We ran PET-OMAD-S (machine-learned potential) on ScGaAl₆N₈ in Pm, monoclinic and found that its min. optical phonon freq. at Γ (imag. as negative) is 126.5 cm^-1. When NbN in Fm3̄m, cubic (at p = 4.5 GPa) is calculated with GGA-PBEsol, the density of electronic states g(E) within roughly 0.2 eV on either side of the Fermi level is 0.470 states/eV per atom and the average Fermi velocity is 8.562 10⁵ m/s. We ran WC on a sheet of VS2 and found that its net magnetic moment μ is 0.27 μ_B/atom. We ran GGA-PBE on SiSn in P-3m1 and found that its bulk modulus is 48 GPa. When TaC in P6₃/mmc, hexagonal is calculated with LAK, the calculated E_g is 0.00 eV. We ran PET-MAD-S 1.6 (machine-learned potential) on tetragonal perovskite SrTaNO₂ (+2.4% (001) biaxial strain) and found that its strain energy is 15.32 meV/atom and its half-trace of the in-plane stress tensor (compression negative) is 7.638 GPa. When Cd₃SeTe₂ in P3̄m1, trigonal is calculated with SevenNet-l3i5 (machine-learned potential), the E_f is -0.34 eV/atom. We ran GGA-PBEsol on SnSiO₄ in P6₃, hexagonal and found that its average electron effective mass is 0.59 m_0. When Be₁₂Co in I4/mmm, tetragonal (-1.5% biaxial strain parallel to (001), zero out-of-plane strain) is calculated with GGA-PBEsol, the density of electronic states g(E) within roughly 0.4 eV on either side of the Fermi level is 0.165 states/eV per atom, the strain energy is 4.373 meV/atom and the half-trace of the in-plane stress tensor (compression negative) is -5.926 GPa. We ran SevenNet-l3i5 (machine-learned potential) on Mg3Zn2O5 in R-3m (+3% uniaxial strain along [0001], other dimensions held) and found that its strain energy is 7.702 meV/atom and its uniaxial tensile stress (negative in compression) is 8.366 GPa. We ran r²SCAN on CsCu2Br3 in Cmcm and found that its unit-cell parameter a is 9.674 Å, its length of lattice vector b is 12.63 Å, its c-axis length is 5.771 Å, its crystallographic density D_x is 4.708 g cm⁻³, its mean nearest-neighbor separation is 2.670 Å and its minimum first-shell distance around Cs is 3.674 Å. As measured, it has a = 9.871, b = 12.348, c = 5.813 Å (diffraction, on the paper's own axes). We ran DFT-LDA on CoNi4Si10 in C2/m (remark: doubtful: it includes the strain energy of another functional's geometry) and found that its E_f is -0.48 eV/atom. We ran PBE+U on Sr₃MnRhO₆ in C2/c, monoclinic and found that its net magnetic moment μ is 0.00 μ_B/atom. We ran GGA-PBE on L10 NiZn in P4/mmm, tetragonal and found that its min. optical phonon freq. at Γ (imag. as negative) is 207.1 cm^-1. When VO₂ in I4/m, tetragonal (at p = 5 GPa) is calculated with GGA-PBE, the highest spin moment of any atom is 0.771 Bohr magnetons. We ran GGA-PBEsol on GeSi₃O₈ in Cmmm, orthorhombic (+1.6% (001) biaxial strain) and found that its unit-cell parameter a is 6.084 Å, its length of lattice vector b is 6.131 Å, its c-axis length is 5.420 Å, its crystallographic density D_x is 4.679 g cm⁻³, its mean nearest-neighbor separation is 1.778 Å and its minimum first-shell distance around Si is 1.761 Å. We ran DFT-LDA on AgCu₂ in P3̄m1, trigonal and found that its calculated E_g is 0.00 eV. When Ga₄PSb₃ in P4̄3m, cubic is calculated with GGA-PBE (remark: doubtful), the density of electronic states g(E) within roughly 0.2 eV on either side of the Fermi level is 0.023 states/eV per atom. When In₄SbAs₃ in P4̄3m, cubic is calculated with GGA-PBEsol, the E_f is -0.14 eV/atom. We ran SCAN on AgInSb₂ in P6̄m2, hexagonal and found that its average volume per atom is 26.0 Å³/atom. When TiSiO4 in Cmmm (+1.5% biaxial strain in the (001) plane) is calculated with DFT-LDA, the strain energy is 5.531 meV/atom and the half-trace of the in-plane stress tensor (compression negative) is 6.871 GPa. We ran GLLB-SC on Ga3PAsSb in Imm2 (+2.4% uniaxial strain along [001], other dimensions held) and found that its average electron effective mass is 0.04 m_0. When 1T-TiSe2 in P-3m1 (-1% biaxial strain in the (0001) plane) is calculated with DFT-LDA (remark: doubtful: the average over energy may be far from the value at the Fermi level itself, and can even change the other way), the density of electronic states g(E) within roughly 0.2 eV on either side of the Fermi level is 0.341 states/eV per atom. When Y2Sc2InGa2N7 in Imm2 (+2% biaxial strain in the (010) plane, other dimensions held) is calculated with GGA-PBEsol, the average electron effective mass is 0.36 m_0. When In₂Si₂O₇ in C2/m, monoclinic (at p = 3 GPa) is calculated with GGA-PBEsol, the total (electronic + ionic) dielectric constant is 9.5. We ran r²SCAN on B2 TiCu in Pm-3m (started as P4/mmm) (remark: doubtful) and found that its density of electronic states g(E) within roughly 0.2 eV on either side of the Fermi level is 0.547 states/eV per atom and its spin polarization P close to the Fermi level is -15.76 %. We ran PBE+D3(BJ) on LiAgTe in F4̄3m, cubic and found that its average volume per atom is 23.0 Å³/atom. We ran GGA-PBEsol on Cd₂MgS₃ in P3m1, trigonal (+2.4% (0001) biaxial strain) and found that its unit-cell parameter a is 4.185 Å, its c-axis length is 9.765 Å, its crystallographic density D_x is 3.872 g cm⁻³, its mean nearest-neighbor separation is 2.501 Å, its minimum first-shell distance around Cd is 2.534 Å and its distance from cadmium to the furthest atom in its first coordination sphere is 2.544 Å. When CoPtSi₂ in P2₁, monoclinic is calculated with revPBE (remark: doubtful: it includes the strain energy of another functional's geometry), the E_f is -0.36 eV/atom. When Hg4SeTe3 in P-4m2 is calculated with GGA-PBEsol, the elastic stiffness constant C44 is 19.78 GPa, the Poisson's ratio (Voigt–Reuss–Hill average) is 0.360, the longitudinal sound velocity v_l (polycrystalline) is 2.801 km s⁻¹, the transverse elastic wave velocity in the polycrystal is 1.312 km s⁻¹ and the elastic Debye temperature θ_D is 136.8 K. We ran GGA-PBE on PdPt₂Si₃ in P4mm, tetragonal (remark: doubtful: it includes the strain energy of another functional's geometry) and found that its E_f is -0.53 eV/atom. When rock-salt CdTe is calculated with r²SCAN, the average volume per atom is 28.2 Å³/atom. Measurements on CdTe (F-43m) find a volume of 34.01 Å³/atom (diffraction).